At the EAM (force field) level, AlAgCo (P3m1) (remark: without LO-TO splitting) shows a top optical phonon of 277 cm⁻¹.

At the HSE06 level, BiSrO2Br (Cmcm) shows a calculated band gap of 4.2 eV.

According to r2SCAN+D3(BJ), Mo3TaS8 (P-6m2) has a density of states within about 0.4 eV of the Fermi level of 0.165 states/eV per atom.

According to PET-MAD-S 1.6+D3(BJ) (machine-learned potential), bismuth telluride (R-3m) has a bulk modulus of 28 GPa. When Bi2Te3 (R-3m) is measured, the bulk modulus is 28.1 GPa (powder, equation-of-state fit below 3.2 GPa).

According to PBEsol, the (110) facet of δ′-dititanium nitride (10.2 Å film) has a surface energy of 3.0 J/m².

At the LAK level, a neutral Vac_As center (next to 1 Ga and 3 In) in ordered In0.2Ga0.4Al0.4As (Cm) (30-atom cell) (remark: doubtful) shows a net spin moment of the cell of 0.111 μB and a largest spin moment on one atom of 0.019 μB.

According to PBE, the (010) facet of ordered Hf0.5Ti1.5N (Amm2) (3.5 Å film) has a density of states within about 0.2 eV of the Fermi level of 0.796 states/eV per atom.

According to optB88-vdW, ordered Hf2.5Ti0.5MoN2 (C2) (remark: doubtful: it includes the strain energy of another functional's geometry) has an energy of mixing from Ti3MoN2 and Hf3MoN2 in the Imm2 structure of 9.104 meV/atom.